First-principles data

## La5Si3 (lanthanum silicide) (I4/mcm)
HSEsol results
volume: 27.2 Å³/atom
experiment: volume = 28.05 Å³/atom (diffraction)

## scheelite calcium tungstate
HSE06 results
remark: of the electrons alone, at long wavelengths
refractive index: 1.84
birefringence: 0.00937
experiment: refractive index = 1.92 (scheelite, at 589 nm, mean index), size of the birefringence = 0.016 (scheelite, at 589 nm, natural)

## GdFeO3-type barium zirconium sulfide
LAK results
volume: 25.8 Å³/atom

## chalcopyrite copper gallium sulfide
r2SCANh results
electronic permittivity: 6.65
experiment: electronic permittivity = 6.15 (298 K)

## TlAsSe2 (P2_1/c), structure relaxed with r2SCAN+rVV10
PBEsol-1/2 results
calculated least direct gap: 1.81 eV

## delafossite LaCuO2
optB86b-vdW results
formation energy: -2.43 eV/atom

## Ba3P3O10Cl (Pca2_1)
r²SCAN results
formation energy: -2.95 eV/atom

## B1 lithium chloride
vdW-DF3-opt2 results
isotropic shear modulus: 24.5 GPa
isotropic Young's modulus: 59.9 GPa
isotropic Poisson's ratio: 0.221
elastic constant C11: 64.4 GPa
elastic constant C12: 21.4 GPa
elastic constant C13: 21.4 GPa
experiment: shear modulus = 19.23 GPa (NaCl structure, polycrystal, 298 K, Voigt-Reuss-Hill average of single-crystal constants, from single-crystal elastic constants), Young's modulus = 47.97 GPa (NaCl structure, polycrystal, 298 K, Voigt-Reuss-Hill average of single-crystal constants, from single-crystal elastic constants), Poisson's ratio = 0.248 (rock salt, 295 K, Hill average of measured single-crystal constants, ultrasonic pulse), C11 = 48.3 GPa (300 K), C12 = 22.8 GPa (single crystal, 300 K)

## CdI2-type tin diselenide
r²SCAN results
formation energy: -0.43 eV/atom
experiment: formation enthalpy = -120 kJ/mol (298 K, thermochemical tables)

## spinel ZnFe2O4 (Fd-3m)
r2SCAN+rVV10 results
lattice constant a: 8.400 Å
experiment: a = 8.416 Å (spinel)

## AgBiP2Se6 (R-3), structure relaxed with r2SCAN+rVV10
evGW0 results
calculated least direct gap: 2.35 eV
experiment: smallest direct gap = 1.67 eV (20 K, micro-thermoreflectance)

## cadmium oxide (CdO) (Fm-3m)
HSE06 results
remark: of the electrons alone, at long wavelengths
refractive index: 2.28
birefringence: 0.000
experiment: refractive index = 2.37 (at 589 nm)

## cobalt orthosilicate (Co2SiO4) (Pnma)
LDA results
spin moment of Co: 2.27 μB
experiment: ordered moment = 3.3 μB (orthorhombic, for Co, 4.2 K)

## MnP-type rhodium germanide
PBE0 results
formation energy: -0.77 eV/atom
experiment: formation enthalpy = -110 kJ/mol (by direct synthesis calorimetry)

## monoclinic WO2 (P21/c)
revTPSS results
lattice constant a: 5.586 Å
lattice constant b: 4.926 Å
lattice constant c: 5.682 Å
cell angle β: 121.07 degrees
experiment: a = 5.557, b = 4.899 Å (single crystal, 104 K, synchrotron single-crystal X-ray diffraction, on the paper's own axes)

## C15 LaRh2
r2SCANh results
volume: 18.5 Å³/atom
experiment: volume = 18.63 Å³/atom (diffraction)